| formula | space group | functional | calculated band gap [eV] | expt. |
|---|---|---|---|---|
| stibnite Sb2S3 | - | DFT-HSE06 | 1.82 | band gap 1.72 eV (orthorhombic, 298 K, direct) |
| orthorhombic YNiAl5 | #63 | DFT-r2SCAN | 0.00 | - |
| tetragonal K3Mg2H7 | #139 | DFT-HSE06 | 4.52 | - |
| rhombohedral CaSb2Te4 | #166 | DFT-HSE06 | 0.87 | - |
| orthorhombic Rb2ZnH4 | #62 | DFT-HSE06 | 5.19 | - |
| NaLi8NSe3 | Pm-3m | DFT-HSE06 | 3.18 | - |
| orthorhombic CrCoIr2 | #59 | DFT-r2SCAN | 0.00 | - |
| SrCd2As2 | P-3m1 | G0W0 with spin-orbit coupling | 0.91 | - |
| Sn4TeS3 | Pm | DFT-HSE06 | 0.73 | - |
| rhombohedral MgCN2 | #166 | an optimally tuned hybrid | 6.52 | - |
| tetragonal TiPt5Be4 | #123 | DFT-r2SCAN | 0.00 | - |
| monoclinic Ag2CdSiS4 | #7 | an optimally tuned hybrid with spin-orbit coupling | 3.08 | Ag2CdSiS4 (Pmn21): band gap 2.56 eV (powder, diffuse reflectance) |
| Ca7Ge3N2 | I4/mmm | DFT-HSE06 | 0.00 | - |
| tetragonal ordered In0.75Al0.25P | #121 | DFT-HSE06 | 2.00 | In0.75Al0.25P (alloy, P63mc): band gap 2.05 eV (nanostructure, 300 K, cathodoluminescence) |
| C6H6O8N4 | P21/c | DFT-HSE06 | 5.93 | - |
| tetragonal Li2InAlTe4 | #82 | DFT-HSE06 | 2.58 | - |
| LaAgNb2O7 | P4/mmm | DFT-HSE06 | 2.40 | - |
| Zn4BeS5 | I-4m2 | DFT-HSE06 | 3.81 | - |
| tetragonal ZnIn2SiAs4 | #121 | DFT-r2SCAN | 0.76 | - |
| GaSiO3 | P-31m | DFT-HSE06 | 5.25 | - |
| KC6O3NH4 | P21/c | evGW0 | 4.33 | - |
| pyrochlore Sc2Si2O7 | - | DFT-HSE06 | 5.67 | - |
| α-MgSO4 | - | DFT-HSE06 | 7.79 | - |
| orthorhombic Th3NiSi2 | #62 | DFT-r2SCAN | 0.00 | - |